First-principles data

Na₂O [R-3m, No. 166] was studied in SevenNet-0 (machine-learned potential), where its bulk modulus B0 equals 19 GPa. Experiment gives Na2O (Fm-3m) a bulk modulus of 55.6 GPa (synchrotron powder X-ray diffraction in a diamond anvil cell).
Within MACE-MPA-0 (machine-learned potential), ZrAu₂Al [P6₃/mmc, No. 194] is found to have a bulk modulus B0 of 134 GPa.
WC₂ [R-3m, No. 166] was studied in DFT-PBEsol, where its bulk modulus B0 equals 403 GPa.
HfZrFe₄ [P-3m1, No. 164] was studied in DFT-PBEsol, where its bulk modulus B0 equals 169 GPa.
TiSnSe₂Te₂ [P2/m, No. 10] was studied in r2SCAN+D3(BJ), where its bulk modulus B0 equals 31 GPa.
Cs₂TeO₃ [P321, No. 150] was studied in DFT-r2SCAN, where its bulk modulus B0 equals 21 GPa.
Within DFT-HSE06, Mg₄La₄Zn₃CdIn₄ [P-43m, No. 215] is found to have a bulk modulus B0 of 49 GPa.
Within PET-OMat-S (machine-learned potential), TiNbMo₂O₆ [R3, No. 146] (remark: doubtful: it relaxed to a cell whose proportions differ from the given one's by over 8%) is found to have a bulk modulus B0 of 192 GPa.
Within SevenNet-0 (machine-learned potential), LiLa2NbO6 [P21/c] is found to have a bulk modulus B0 of 95 GPa.
Pd7Cu [Fm-3m] was studied in EAM (force field), where its bulk modulus B0 equals 188 GPa.
AgFe2SbTe4 [I-42m] was studied in DFT-r2SCAN (remark: not the ground state), where its bulk modulus B0 equals 28 GPa.
Ru₄NiGe₅ [C2/m, No. 12] was studied in SevenNet-l3i5 (machine-learned potential), where its bulk modulus B0 equals 214 GPa.
gamma′-Ni₃Al [Pm-3m, No. 221] was studied in DFT-r2SCAN, where its bulk modulus B0 equals 201 GPa. In experiments on it, the bulk modulus is 170 GPa.
Within PET-OMat-S (machine-learned potential), NiAuSn8 [C222] is found to have a bulk modulus B0 of 49 GPa.
Co2VSi2 [I4/mmm] was studied in DFT-HSE06 (remark: doubtful: a missing or small moment may come from starting with too little spin, or none), where its bulk modulus B0 equals 213 GPa.
Within PET-OMat-S (machine-learned potential), MoCoSi [Pnma, No. 62] is found to have a bulk modulus B0 of 232 GPa.
C54 RuAl₂ was studied in DFT-PBEsol, where its bulk modulus B0 equals 180 GPa.
Within DFT-HSE06, SrAuP [I-4m2, No. 119] is found to have a bulk modulus B0 of 70 GPa.
Within rev-vdW-DF2, CuHS [Aem2] is found to have a bulk modulus B0 of 18 GPa.
Sn₄STe₃ [R3m, No. 160] was studied in DFT-PBEsol, where its bulk modulus B0 equals 39 GPa.
WPtS₃Se [P3m1, No. 156] was studied in rVV10, where its bulk modulus B0 equals 50 GPa.
MgCrMn₂B₄ [Pmmm, No. 47] was studied in SevenNet-l3i5 (machine-learned potential), where its bulk modulus B0 equals 197 GPa.
Y₂Mn₃CoSi₄ [P-4m2, No. 115] was studied in DFT-PBEsol, where its bulk modulus B0 equals 148 GPa.
NiMoCl₆ [R-3, No. 148] was studied in DFT-r2SCAN, where its bulk modulus B0 equals 38 GPa.
Cu₄AgAl [C2/m, No. 12] was studied in DFT-PBEsol, where its bulk modulus B0 equals 147 GPa.
Within r2SCAN+D3(BJ), SnS₂ [R-3m, No. 166] (in the unit cell of SnSe₂) is found to have a bulk modulus B0 of 13 GPa. Experimentally, unstrained SnS2 (P-3m1) has a bulk modulus of 27.9 GPa.
Within DFT-r2SCAN, Cr₆GaP [Pm-3, No. 200] is found to have a bulk modulus B0 of 256 GPa.
SrMg₄Ge₃ [P4/mmm, No. 123] was studied in DFT-HSE06, where its bulk modulus B0 equals 52 GPa.
Within MACE-MPA-0 (machine-learned potential), TaPt₆Ga [Cmmm, No. 65] is found to have a bulk modulus B0 of 251 GPa.
L12 TaCo3 [Pm-3m] was studied in DFT-r2SCAN, where its bulk modulus B0 equals 269 GPa.
Within PET-OMat-S (machine-learned potential), ScAgZn₆ [Amm2, No. 38] is found to have a bulk modulus B0 of 74 GPa.
Within SevenNet-0+D3(BJ) (machine-learned potential), Sr₃In₃Ge₂TaO₁₄ [P321, No. 150] is found to have a bulk modulus B0 of 88 GPa.